Calculated properties

formula & space group & system & theory & result & expt. \\
\hline
tetragonal SrAu$_{2}$Si$_{2}$ & I4/mmm, No. 139 & - & r²SCAN & frequency of the lowest Γ-point optical mode (negative values denote imaginary frequencies) 50.46 cm⁻¹ & - \\
tetragonal MgTe & P4/nmm, No. 129 & - & M05-2X & calculated min. direct gap 4.783 eV & MgTe (F-43m): band gap 3.5 eV (quoted in the Experimental column of Table 1) \\
RuPdZn2 & Fm-3m & - & PBEsol & frequency of the lowest Γ-point optical mode (negative values denote imaginary frequencies) 172.0 cm⁻¹; electron-phonon coupling constant λ 0.180; average distance an electron travels between collisions at 300 K 13.30 nm & - \\
rhombohedral Ti$_{3}$WC$_{4}$ & R-3m, No. 166 & - & r²SCAN & ρ$_{ab}$ (phonon-limited, 300 K) 38.78 μΩ-cm; ρ$_{ph}$(300 K) along c 32.00 μΩ-cm; electron-phonon coupling constant λ 0.943; average distance an electron travels between collisions at 300 K 6.065 nm & - \\
L12 Mn3Ge & Pm-3m & - & LDA & magnetic moment per atom 1.74 Bohr magnetons per atom & Mn3Ge (D0_22, I4/mmm): saturation moment per atom 0.23 μB (298 K, composition Mn3.4Ge) \\
CaGeN & P4/nmm & +3% uniaxial strain along [001] & r²SCAN & ⟨ε$_{⊥}$⟩ -0.551 % & - \\
Au & - & uniaxially strained by +1.5% along [001] & PBEsol & DOS within ~0.2 eV of E$_{F}$ 0.285 states/eV per atom; mean carrier speed at the Fermi energy 13.37 10⁵ m/s; orientationally averaged unscreened plasma frequency 8.919 eV; unscreened plasma energy in the basal plane 8.920 eV; Drude ħω_p (c-axis component) 8.916 eV; orientation-averaged ρλ product 8.370 10⁻¹⁶ Ω m² & unstrained Au (Fm-3m): plasma energy 8.6 eV (Drude fit to optical data), plasma energy 9.02 eV (Drude fit to measurements, epsilon infinity taken as 1) \\
rhombohedral ordered In$_{0.6}$Al$_{0.4}$As & R3m, No. 160 & external pressure of 1 GPa & HSE06 & unit-cell edge length a 4.175 Å; c-axis length 51.27 Å; ρ$_{calc}$ 4.976 g/cc; avg. NN distance r$_{NN}$ 2.527 Å; shortest As–X distance (X in the first shell) 2.440 Å; first-shell As bond distance (max.) 2.635 Å & - \\
orthorhombic TaTiVCu & Ama2, No. 40 & - & HSE06 & DOS within ~0.4 eV of E$_{F}$ 0.666 states/eV per atom; highest phonon frequency at q = 0 for the cell used in the calculation 353.1 cm⁻¹; Ti$_{2}$VCu–Ta$_{2}$VCu mixing energy (P42/mmc endmembers as reference) 7.704 meV per atom & - \\
monoclinic AuNO$_{2}$F$_{6}$ & P2/m, No. 10 & external pressure of 1.5 GPa & B3LYP & calculated min. direct gap 4.346 eV & - \\
monoclinic CoCu$_{2}$ & C2/m, No. 12 & - & PET-OMat-S (machine-learned potential) & frequency of the lowest Γ-point optical mode (negative values denote imaginary frequencies) 141.8 cm⁻¹ & - \\
rhombohedral In$_{2}$PbBr$_{6}$ & R3, No. 146 & - & LDA & calculated band-gap energy 1.67 eV & - \\